CeAuSb (P63/mmc): calculated and measured properties

### Volume
| source | value | notes |
|---|---|---|
| DFT (r2SCAN) | 26.42 Å³/atom | calculated |
| r2SCAN+rVV10 | 26.04 Å³/atom | calculated |
| expt. | 25.56 Å³/atom | 295 K, diffraction |